Calculated properties

Formula & Symmetry & Case & Functional & Remark & Result & measured \\
\hline
TaNi & P4/nmm & - & DFT-r2SCAN & without LO-TO splitting & highest zone-center phonon frequency 226 cm-1 & - \\
NaIrS$_2$ & P6$_3$/mmc & - & DFT-PBEsol & - & elastic constant C13 45.29 GPa; elastic constant C33 83.68 GPa; elastic constant C44 10.19 GPa; Poisson's ratio (Hill average) 0.347 & - \\
RuPt$_2$ & I4/mmm & - & GAM & - & volume 15 Å³/atom & - \\
orthorhombic magnesium silicon nitride & - & +0.8% biaxial strain in the (001) plane & DFT-r2SCAN & - & lattice constant a 5.314 Å; lattice constant b 6.505 Å; lattice constant c 4.962 Å; density 3.114 g/cm³; mean distance to the nearest neighbour 1.828 Å; shortest distance from Si to its first shell of neighbours 1.736 Å & MgSiN2 (Pna21): a = 5.282, b = 6.459, c = 4.986 Å (293 K, powder XRD, on the paper's own axes); unstrained MgSiN2 (Pna21): density = 3140 kg/m³ (ceramic, 300 K) \\
Ir$_4$NiPd$_3$Si$_4$ & I$\bar{4}$2m & - & DFT (LDA) & - & density of states within about 0.4 eV of the Fermi level 0.664 states/eV per atom & - \\
Mg3ZnO4 & P3m1 & - & PET-MAD-S 1.6 (machine-learned potential) & - & volume 12 Å³/atom & - \\
alpha-TiPt & - & +4.5% uniaxial strain along [001] & LAK & - & volume 16 Å³/atom & unstrained TiPt (Pm-3m): volume = 16.26 Å³/atom (diffraction) \\
InGa$_5$As$_3$Sb$_3$ & P3m1 & +1.6% biaxial strain in the (0001) plane & PET-MAD-S 1.6 (machine-learned potential) & - & volume 27 Å³/atom & - \\
NaSbSe$_2$ & R$\bar{3}$m & - & PET-OMat-S+D3(BJ) (machine-learned potential) & - & formation energy -0.7 eV/atom & - \\
In$_5$N$_2$As$_2$Sb & R3m & - & vdW-DF-cx & - & volume 24 Å³/atom & - \\
ZnSnSeO$_6$ & P312 & - & DFT-r2SCAN & - & lowest optical phonon at the zone centre (negative if imaginary) 113.5 cm⁻¹; mean electronic relative permittivity 4.175; long-wavelength refractive index (mean over directions) 2.043 & - \\
Ag$_2$GaBSe$_4$ & I$\bar{4}$ & - & DFT-PBEsol & doubtful & lattice thermal conductivity across the c axis at 300 K 0.984 W/(m K) & - \\